Benchmark for SmNi2Si2 (I4/mmm)

### Lattice constant c
| source | value | notes |
|---|---|---|
| PBEsol | 9.6 Å | calculated |
| measured | 9.577 Å | diffraction |

### Lattice constant a
| source | value | notes |
|---|---|---|
| PBEsol | 3.966 Å | calculated |
| measured | 3.997 Å | diffraction |

### Volume
| source | value | notes |
|---|---|---|
| PBEsol | 14.97 Å³/atom | calculated |
| PET-OMat-S (machine-learned potential) | 15.42 Å³/atom | calculated |
| r2SCAN | 15.24 Å³/atom | calculated |
| measured | 15.30 Å³/atom | diffraction |